First-principles data

According to DFT-PBE, Ge3C [R3m] (P = 8 GPa) has an a-axis lattice constant of 3.545 Å, a c lattice constant of 18.07 Å, a mass density of 5.827 g/cc, an avg. NN distance rNN of 2.097 Å, a shortest bond length from C to its first coordination sphere of 1.977 Å and a first-shell C bond distance (max.) of 2.122 Å.
Experiment gives GaP (F-43m) a band gap of 2.25 eV (p-type). At the GW (G₀W₀@PBE) level, zinc-blende GaP [F-43m] shows a calculated bandgap of 2.21 eV.
When LaFeO3 (Pnma) at ambient pressure is measured, the volume is 12.11 Å³/atom (diffraction). At the SevenNet-l3i5 (machine-learned potential) level, LaFeO3 [R-3c] (P = 4 GPa) shows a cell volume per atom of 12.2 Å^3/atom.
At the DFT-PBEsol level, In5GaAl2N8 [Cm] ((001) plane strained biaxially by -1.2%) shows a calculated smallest valence-to-conduction band gap at the same k-point of 0.531 eV.
At the DFT-PBEsol level, IrCu2Al6 [P2/m] (P = 4 GPa) shows a cell volume per atom of 15.8 Å^3/atom.
As measured, Si (Fd-3m) has a smallest direct gap of 3.4 eV (300 K). According to GW (G₀W₀@PBE), diamond cubic Si [Fd-3m] has a calculated smallest valence-to-conduction band gap at the same k-point of 3.185 eV.
At the PET-OMat-S (machine-learned potential) level, Sr2Ag5Zn5 [P6mm] shows a cell volume per atom of 20.8 Å^3/atom.
According to MACE-MPA-0 (machine-learned potential), PtIrSi [F-43m] has a C11 of 177.3 GPa, a C12 of 207.3 GPa and a C44 of -42.73 GPa.
According to SevenNet-l3i5 (machine-learned potential), hexagonal MnCoGe ((0001) plane strained biaxially by +0.8%) has a total energy per atom referenced to zero strain of 1.733 meV atom⁻¹ and a direction-averaged in-plane stress σip (positive for tension) of 2.749 GPa.
In experiments on Fe0.25Co0.25Ni0.25Pt0.25 (alloy, Fm-3m), the saturation moment per atom is 1.456 μB (50 K, isothermal magnetization curve). At the TPSS level, FeCoPtNi [Pmmm] shows a net magnetization of 1.42 Bohr magnetons per atom.
According to DFT (LDA), rock-salt SrTe [Fm-3m] (+1.2% uniaxial strain along [001]) has a cell volume per atom of 35.1 Å^3/atom.
According to PBE+D3(BJ), Mo4Se5Te3 [Pm] ((001) plane strained biaxially by -1%) has a lowest optical phonon frequency at Γ (imaginary shown as negative) of 29.67 cm^-1.